Computed values

| Formula | Symmetry | System | expt. | Method | Volume [Å³ per atom] |
|---|---|---|---|---|---|
| tetragonal LaVO4 | I41/amd | +1% biaxial strain in the (100) plane | unstrained LaVO4 (P21/c): volume = 13.90 Å³/atom (293 K, diffraction) | GGA-PBEsol | 15.1 |
| TiMoCo<sub>4</sub> | R-3m, rhombohedral | - | - | MACE-MPA-0 (machine-learned potential) | 12.4 |
| Pb3CdTe4 | P4/mmm | - | - | GGA-PBEsol | 31.9 |
| Nb | Im-3m, cubic | - | volume = 18.07 Å³/atom (diffraction) | vdW-DF-cx | 17.6 |
| PbSiGe<sub>2</sub> | Pmm2, orthorhombic | - | - | LAK | 27.8 |
| Ni3TeP3Cl3 | R3 | -0.8% uniaxial strain along [0001] | - | PBE+D3(BJ) | 19.6 |
| IrNi | Cmmm, orthorhombic | - | - | r²SCAN | 12.9 |
| Zn3P2 | P-3m1 | - | Zn3P2 (P42/nmc): volume = 18.59 Å³/atom (diffraction) | PET-MAD-S 1.6 (machine-learned potential) | 16.5 |
| GeSi<sub>2</sub>O<sub>6</sub> | C2, monoclinic | (001) plane strained biaxially by +3% | - | rigid-ion Morse (force field) | 14.5 |
| Y<sub>2</sub>Au<sub>2</sub>MgSn | P3m1, trigonal | - | - | PET-OMat-S (machine-learned potential) | 23.9 |
| AgCu<sub>4</sub>Al<sub>5</sub> | C2/m, monoclinic | +3.6% [010] uniaxial strain | - | r²SCAN | 14.7 |
| MnVS<sub>4</sub> | Cmmm, orthorhombic | - | - | MACE-MPA-0 (machine-learned potential) | 17.2 |